{"compound": "Ga₅Zn₂Sr₅", "space_group": "C2/m", "method": "r²SCAN", "magnetization M [μB/atom]": 0.1}
{"compound": "Pd7Bi2Te2", "space_group": "C2/m", "method": "r²SCAN", "real part of the relative permittivity at 633 nm": -1.2, "dielectric loss factor ε″ at 633 nm wavelength": 19}
{"compound": "PdPtZnAl", "space_group": "F-43m", "method": "r²SCAN", "density of states at the Fermi energy [per eV per atom]": 0.35}
{"compound": "Pt3Si4", "space_group": "C2/m", "method": "r²SCAN", "real part of the relative permittivity at 633 nm": -3.4, "dielectric loss factor ε″ at 633 nm wavelength": 13}
{"compound": "V₂TlRb₃O₈", "space_group": "P3̄m1", "method": "r²SCAN shifted to the HSE06 gap", "refractive index in the long-wavelength limit": 1.88, "ε_∞": 3.55, "refractive index at a wavelength of 589 nm": 1.93, "zero-frequency electronic birefringence Δn(0)": 0.051, "birefringence at 589 nm": 0.055, "Abbe number": 27}
{"compound": "millerite (NiS)", "space_group": "R3m", "method": "HSE06", "theoretical band gap [eV]": 0.0, "experiment": "NiS (hexagonal NiAs-type, low-temperature phase, P63/mmc): band gap = 0.15 eV (single crystal, optical reflectivity)"}
{"compound": "Ag₂FrBr₃", "space_group": "Cmcm", "method": "r²SCAN+rVV10 shifted to the HSE06 gap", "refractive index in the long-wavelength limit": 1.91, "ε_∞": 3.63, "refractive index at a wavelength of 589 nm": 1.96, "zero-frequency electronic birefringence Δn(0)": 0.011, "birefringence at 589 nm": 0.016, "Abbe number": 20}
{"compound": "AgMg2GeTe4", "space_group": "I-42m", "method": "r²SCAN+rVV10", "average QTAIM atomic volume of Ag [Å³]": 25.6, "average QTAIM atomic volume of Mg [Å³]": 7.7, "average QTAIM atomic volume of Ge [Å³]": 23.4, "average QTAIM atomic volume of Te [Å³]": 49.5}
{"compound": "PrRb₃O₃", "space_group": "Imma", "method": "r²SCAN", "mean atoms-in-molecules (AIM) charge on Rb [e]": 0.78, "mean atoms-in-molecules (AIM) charge on Pr [e]": 2.02, "mean atoms-in-molecules (AIM) charge on O [e]": -1.46}
{"compound": "ZrPu₂Cs₂S₆", "space_group": "C2/m", "method": "r²SCAN+rVV10", "cell volume per atom [Å³ per atom]": 31}
{"compound": "C₁₁H₁₄ClNOS", "space_group": "P2₁", "method": "r²SCAN+rVV10", "2p-projected electron count per C site in the occupied bands": 2.9, "VBM-referenced center of mass of the occupied C 2p partial DOS [eV]": -4.75, "1s-projected electron count per H site in the occupied bands": 0.7, "VBM-referenced center of mass of the occupied H 1s partial DOS [eV]": -4.97, "2p-projected electron count per O site in the occupied bands": 4.8, "VBM-referenced center of mass of the occupied O 2p partial DOS [eV]": -2.80}
{"compound": "TaFe4Ni", "space_group": "F-43m", "method": "r²SCAN", "tantalum electric field gradient (V_zz) [×10²¹ V/m²]": 0.00, "iron electric field gradient (V_zz) [×10²¹ V/m²]": -5.93, "asymmetry parameter of the electric field gradient at Fe": 0.00, "nickel electric field gradient (V_zz) [×10²¹ V/m²]": 0.00}
{"compound": "FeCeCaN₃", "space_group": "P2₁/m", "method": "r²SCAN", "enthalpy of formation [eV/atom]": -1.0}
{"compound": "BaPoB₂O₆", "space_group": "R3̄", "method": "r²SCAN shifted to the HSE06 gap with spin–orbit coupling", "refractive index in the long-wavelength limit": 1.95, "ε_∞": 3.80, "refractive index at a wavelength of 589 nm": 2.02, "zero-frequency electronic birefringence Δn(0)": 0.104, "birefringence at 589 nm": 0.126, "Abbe number": 18}
{"compound": "AlPt₄Sc₃", "space_group": "P4/mmm", "method": "r²SCAN", "L* (CIELAB colour)": 79, "CIE a*": -4, "CIE b*": 19, "colour coordinate C* (CIELAB)": 20}
{"compound": "La6As3TeSe2", "space_group": "C2/m", "method": "r²SCAN+rVV10", "theoretical band gap [eV]": 0.0}
{"compound": "FeYBC", "space_group": "P4/nmm", "method": "r²SCAN", "m(Y) [μ_B]": -0.04, "m(Fe) [μ_B]": 2.36, "m(B) [μ_B]": -0.05, "m(C) [μ_B]": 0.04}
{"compound": "GaCuTiSi", "space_group": "P4/nmm", "method": "r²SCAN", "L* (CIELAB colour)": 75, "CIE a*": 0.00, "CIE b*": -3, "colour coordinate C* (CIELAB)": 3}
{"compound": "Y5Cu2Ag", "space_group": "I4/mcm", "method": "r²SCAN", "average QTAIM atomic volume of Y [Å³]": 20.2, "average QTAIM atomic volume of Cu [Å³]": 29.2, "average QTAIM atomic volume of Ag [Å³]": 38.5}
{"compound": "Ti₃Te₃S", "space_group": "P2₁/m", "method": "r²SCAN", "cell volume per atom [Å³ per atom]": 23}
{"compound": "SrAgAuIn", "space_group": "R3m", "method": "r²SCAN", "mean atoms-in-molecules (AIM) charge on Sr [e]": 1.43, "mean atoms-in-molecules (AIM) charge on Ag [e]": -0.52, "mean atoms-in-molecules (AIM) charge on Au [e]": -1.11, "mean atoms-in-molecules (AIM) charge on In [e]": 0.20}
{"compound": "OsCl₂F₂", "space_group": "Cmmm", "method": "r²SCAN+rVV10", "absolute local spin moment on Os including SOC [μ_B]": 0.86, "absolute local spin moment on F including SOC [μ_B]": 0.16}
{"compound": "VP", "space_group": "I41md", "method": "r²SCAN", "bulk modulus K [GPa]": 187}
{"compound": "ZrScS", "space_group": "P4/nmm", "method": "r²SCAN", "magnetization M [μB/atom]": 0.1}
{"compound": "stannite Cu2ZnSiS4", "space_group": "I-42m", "method": "r²SCAN", "elastic constant C11 [GPa]": 122, "elastic constant C12 [GPa]": 73.3, "elastic constant C13 [GPa]": 71.4, "elastic constant C33 [GPa]": 119, "elastic constant C44 [GPa]": 52.4, "elastic constant C66 [GPa]": 52.2}
{"compound": "RhCoZr₂", "space_group": "P2₁/m", "method": "r²SCAN", "logarithmic volume derivative of the magnetic moment": 6.47, "bulk modulus B [GPa]": 143}
{"compound": "SrB₂S₄", "space_group": "I4/m", "method": "r²SCAN", "B quadrupolar coupling magnitude [MHz]": 0.022, "highest B NQR frequency [MHz]": 0.011, "sulfur electric field gradient (V_zz) [×10²¹ V/m²]": -11.0, "asymmetry parameter of the electric field gradient at S": 0.65, "S quadrupolar coupling magnitude [MHz]": 18.5, "highest S NQR frequency [MHz]": 9.90}
{"compound": "AlMnAu₂", "space_group": "P4/mmm", "method": "r²SCAN", "remark": "metallic, and in good metals electrons carry most of the heat", "B/G": 3.33, "compressional wave velocity [km/s]": 3.90, "transverse sound velocity [km/s]": 1.81, "mean sound velocity v_m [km/s]": 2.03, "Debye temperature (Θ_D) [K]": 240, "minimum lattice thermal conductivity κ_min [W/(m K)]": 0.66}
{"compound": "La8CuSi2", "space_group": "C2/m", "method": "r²SCAN", "interband imaginary permittivity ε″ at 3 eV": 12, "interband imaginary permittivity ε″ at 5 eV": 5.0}
{"compound": "C₁₆H₁₅BrN₂S₂", "space_group": "P1̄", "method": "r²SCAN+rVV10", "cell volume per atom [Å³ per atom]": 10}
{"compound": "Sc3AuSi3", "space_group": "Pnma", "method": "r²SCAN", "3d-projected electron count per Sc site in the occupied bands": 2.0, "mean energy of the filled scandium 3d states measured from the Fermi level [eV]": -2.11, "5d-projected electron count per Au site in the occupied bands": 9.5, "mean energy of the filled gold 5d states measured from the Fermi level [eV]": -6.10, "3p-projected electron count per Si site in the occupied bands": 3.2, "mean energy of the filled silicon 3p states measured from the Fermi level [eV]": -3.68}
{"compound": "Y3Rh7As4", "space_group": "C2/m", "method": "r²SCAN", "product of resistivity and electron mean free path along the least favourable axis [×10⁻¹⁶ Ω m²]": 31.0}